{"compound": "Y2InGaO6", "space_group": "P-6m2, #187", "system": "at 16 GPa", "method": "HSE06@PBE", "calculated Eg^dir [eV]": 4.811}
{"compound": "wurtzite SiGe", "space_group": "P63mc, #186", "method": "DFT-PBEsol", "arithmetic mean of the Voigt and Reuss shear moduli [GPa]": 55.85, "aggregate Young's modulus Y (VRH) [GPa]": 136.5, "energy relative to the P-3m1 phase [meV per atom]": 9.71, "ν (Hill average)": 0.222, "hardness (Vickers, empirical estimate) [GPa]": 8.433}
{"compound": "Al2NAs", "space_group": "P3m1, #156", "method": "PBE+D3(BJ)", "remark": "doubtful: it relaxed to a cell whose proportions differ from the given one's by over 8%", "mean atomic volume [Å³ per atom]": 14.2}
{"compound": "Hf3Nb5N8", "space_group": "Fmm2", "system": "+3% biaxial strain in the (001) plane", "method": "LAK", "calculated band gap [eV]": 0.00}
{"compound": "ScGaN2", "space_group": "R-3m", "system": "on the lattice of ScAlN2", "method": "DFT-PBEsol", "static k value": 36.0}
{"compound": "TiTaGe2", "space_group": "Pmm2, #25", "system": "+3.6% biaxial strain in the (001) plane, other dimensions held", "method": "DFT-PBEsol", "density of states within about 0.2 eV of the Fermi energy [states/eV per atom]": 0.492, "Fermi velocity averaged over the Fermi surface [10⁵ m/s]": 5.789, "energy difference ΔE with respect to the unstrained lattice [meV per atom]": 43.33, "average in-plane normal stress (+ tensile, − compressive) [GPa]": 11.25}
{"compound": "FePtNi2", "space_group": "Pmma, #51", "system": "+1.2% uniaxial strain along [100]", "method": "RPBE", "density of states within about 0.2 eV of the Fermi energy [states/eV per atom]": 0.723, "spin polarization near EF [%]": -55.57, "maximum atom-resolved spin moment [μ_B]": 2.995}
{"compound": "ScAl2BN4", "space_group": "Pm", "method": "PET-OMAD-S (machine-learned potential)", "E_form [eV atom⁻¹]": -1.22}
{"compound": "Ti2InN MAX phase", "system": "-2.25% uniaxial strain along [11-20]", "method": "SevenNet-0 (machine-learned potential)", "energy difference ΔE with respect to the unstrained lattice [meV per atom]": 2.916, "stress along the uniaxial loading direction (positive for tension) [GPa]": -2.871}
{"compound": "CdCl2", "space_group": "Fm-3m, #225", "method": "PBE+D3(BJ)", "energy relative to the R-3m phase [meV per atom]": 197.2}
{"compound": "PdNiTe4", "space_group": "P2/m, #10", "method": "PBE+D3(BJ)", "length of lattice vector a [angstrom]": 5.073, "b [angstrom]": 3.930, "cell length c [angstrom]": 6.871, "calculated density [g cm⁻³]": 8.189, "average nearest-neighbour interatomic distance [angstrom]": 2.605, "angle between the a and c axes of the conventional cell [°]": 90.25}
{"compound": "PtCd2", "space_group": "Fm-3m, #225", "method": "DFT-PBEsol", "elastic stiffness constant C44 [GPa]": 15.91}
{"compound": "Cd3ZnSeTe3", "space_group": "R3m", "system": "at 0.5 GPa", "method": "DFT-PBEsol", "electron effective mass m* [m₀]": 0.06}
{"compound": "Sc4In3N7", "space_group": "C2/m, #12", "system": "+2% uniaxial strain along [010], other dimensions held", "method": "SevenNet-l3i5 (machine-learned potential)", "energy difference ΔE with respect to the unstrained lattice [meV per atom]": 4.454, "stress along the uniaxial loading direction (positive for tension) [GPa]": 5.605}
{"compound": "ScNbO4", "space_group": "P-4m2, #115", "system": "at 2 GPa", "method": "DFT-PBE", "calculated band gap [eV]": 1.88, "observed": "ScNbO4 (monoclinic wolframite-type, P2/c) at ambient pressure: band gap 4.8 eV (powder, UV-vis diffuse reflectance)"}
{"compound": "LiPbAs", "space_group": "P42/mmc, #131", "method": "DFT-PBE", "elastic stiffness constant C33 [GPa]": 38.15, "elastic stiffness constant C44 [GPa]": 5.02}